First-principles data

formula & symmetry & case & observed & theory & remark & result \\
\hline
TiSiC2 & P63mc & - & - & PET-OMat-S (machine-learned potential) & - & elastic stiffness constant C$_{44}$ 41.85 GPa; Hill-averaged Poisson ratio 0.311; polycrystalline longitudinal sound velocity 8.858 km/s; polycrystalline transverse sound velocity 4.642 km/s; Debye temperature derived from elastic moduli 676.6 K \\
CdHgO2 & P3m1 & - & CdHgO2 (C2/m): volume 15.04 Å³/atom (diffraction) & RPBE & - & atomic volume 18.6 Å^3/atom \\
rock-salt VC & Fm-3m & - & Poisson's ratio 0.22 (298 K) & LDA & - & elastic stiffness constant C$_{44}$ 212.0 GPa; Hill-averaged Poisson ratio 0.217; polycrystalline longitudinal sound velocity 10.51 km/s; polycrystalline transverse sound velocity 6.314 km/s; Debye temperature derived from elastic moduli 1017 K \\
fcc Fe & - & - & Young's modulus 120 GPa (austenite (fcc), 1185 K, dynamic technique), C11 154 GPa (fcc, 1428 K); Fe (Im-3m): shear modulus 82 GPa (polycrystal, electrolytic) & GGA-PBE & not the ground state & density of electronic states g(E) within roughly 0.2 eV on either side of the Fermi level 1.466 states/eV per atom; mean Fermi velocity ⟨v$_{F}$⟩ 3.760 10⁵ m/s; spin polarization around the Fermi energy 16.13 %; isotropic shear modulus μ (Hill approximation) 141.0 GPa; VRH Young's modulus 346.9 GPa; elastic stiffness constant C$_{11}$ 339.5 GPa \\
ZrSi2O6 & C222 & +2% uniaxial strain along [100] & - & GGA-PBE & - & conduction-band effective mass 0.61 m0 \\
As$_{2}$In$_{6}$PSb$_{3}$ & Pm & - & - & GGA-PBEsol & - & atomic volume 30.8 Å^3/atom \\
AsIn$_{2}$P & F$\bar{4}$3m & - & - & HSE & doubtful: it includes the strain energy of another functional's geometry & energy relative to the ordered R3m structure -0.014 meV per atom \\
Ge$_{3}$N$_{16}$Si$_{9}$ & P1 & -1.5% biaxial strain in the (100) plane, other dimensions held & - & GGA-PBE & - & calculated bandgap 4.07 eV \\
zinc cadmium telluride (ZnCdTe$_{2}$) & P$\bar{4}$m2 & - & - & bond-order (force field) & - & atomic volume 30.6 Å^3/atom \\
scandium yttrium aluminum nitride (ScYAlN$_{3}$) & P3m1 & on the lattice of ScInAlN3 & - & GGA-PBEsol & - & bulk modulus B 247 GPa \\
GeIr$_{4}$Si$_{3}$ & Pm & - & - & revPBE & - & density of electronic states g(E) within roughly 0.2 eV on either side of the Fermi level 0.476 states/eV per atom \\
nickel oxide (NiO) & - & isolated sheet & - & HSE & doubtful: the run may have ended in a false, metastable or unconverged electronic or spin state & highest spin magnetic moment among all atomic sites 0.918 μ_B \\
In4Al2As5Sb & P1 & - & - & GGA-PBEsol & doubtful: it relaxed to a cell whose proportions differ from the given one's by over 8% & atomic volume 27.4 Å^3/atom \\
cubic antiperovskite Ca$_{3}$OPb & - & +1% uniaxial strain along [110] & - & r²SCAN+rVV10 & - & energy relative to the unstrained structure 0.904 meV per atom; uniaxial tensile stress (negative in compression) 1.164 GPa \\
potassium bismuth hafnium oxide (KBiHf$_{2}$O$_{6}$) & Pmm2 & at 10 GPa & - & HSE06@PBE & - & calculated lowest direct bandgap 5.370 eV \\
AsAu$_{2}$Na$_{4}$Sb & Amm2 & +0.75% biaxial strain in the (100) plane & - & GGA-PBEsol & doubtful & conduction-band effective mass 0.12 m0 \\
GeHfO$_{8}$Zr$_{2}$ & C222 & - & - & GGA-PBE & - & calculated bandgap 3.42 eV \\
InO$_{7}$ScSi$_{2}$ & C2 & +1.5% shear strain between [010] and [001] & - & SevenNet-0 (machine-learned potential) & - & energy relative to the unstrained structure 0.681 meV per atom; shear stress σ$_{s}$ 1.196 GPa \\
MoS$_{2}$Se$_{2}$W & Pm & - & - & GFN1-xTB (tight binding) & - & hole effective mass (harmonic mean over directions) 0.627 m0; isotropic shear modulus μ (Hill approximation) 32.46 GPa; VRH Young's modulus 81.11 GPa; Hill-averaged Poisson ratio 0.249 \\
Mo & - & - & C44 110 GPa (bcc, single crystal, 298 K), Poisson's ratio 0.307, longitudinal speed of sound 6.48 km/s, transverse speed of sound 3.35 km/s (polycrystal, 295 K), Debye temperature 450 K (compiled low-temperature limit) & PW91 & - & elastic stiffness constant C$_{44}$ 95.79 GPa; Hill-averaged Poisson ratio 0.309; polycrystalline longitudinal sound velocity 6.399 km/s; polycrystalline transverse sound velocity 3.366 km/s; Debye temperature derived from elastic moduli 446.1 K \\
CSi$_{3}$ & P3m1 & +1% biaxial strain in the (0001) plane & - & r²SCAN & - & unit cell dimension a 3.449 Å; c 11.64 Å; mass per unit volume 2.665 g/cm³; mean nearest-neighbour (NN) spacing 2.030 Å; min. Si–1NN distance 1.906 Å; first-shell Si bond distance (max.) 2.348 Å \\
indium gallium thallium antimonide (In$_{2}$GaTl$_{2}$Sb$_{5}$) & Imm2 & - & - & MACE-MPA-0 (machine-learned potential) & - & E$_{f}$ -0.02 eV/atom \\
magnesium zinc oxide (MgZnO$_{2}$) & Pm & - & MgZnO2 (alloy, P63mc): band gap 4.5 eV (film) & AM05 & - & calculated bandgap 1.79 eV \\
tungsten molybdenum selenide (WMoSe$_{6}$) & P4/mmm & - & - & revTPSS & doubtful: it includes the strain energy of another functional's geometry & E$_{f}$ 0.24 eV/atom \\